Calculated properties

With PBEsol, we obtain for KAuC2 (space group P4/mmm, No. 123) a volume per atom of 23 Å^3/atom.

Calculations on YZrSb (space group I4/mmm, No. 139) with PBEsol yield a volume per atom of 24 Å^3/atom.

With LDA, we obtain for Sc2Te3 (space group R-3, No. 148) a volume per atom of 28 Å^3/atom. In the lab, Sc2Te3 (Fddd) shows a volume of 29.41 Å³/atom (298 K, diffraction).

With HSE06, we obtain for Li2HfIn3 (space group P4/mmm, No. 123) a volume per atom of 19 Å^3/atom.

Calculations on ordered In0.5Ga0.5Te (space group I4/mcm, No. 140) (-0.5% axial strain in the [100] direction) with MACE-MPA-0 (machine-learned potential) yield a volume per atom of 31 Å^3/atom.

With r2SCAN+D3(BJ), we obtain for YInSe3 (space group P3m1, No. 156) a volume per atom of 29 Å^3/atom.

Calculations on HP3-SiS2 with PBEsol yield a volume per atom of 22 Å^3/atom. Measurements on it find a volume of 21.34 Å³/atom (diffraction).

Calculations on BaMgO2 (space group P3121) with PBEsol+D3(BJ) yield a volume per atom of 16 Å^3/atom.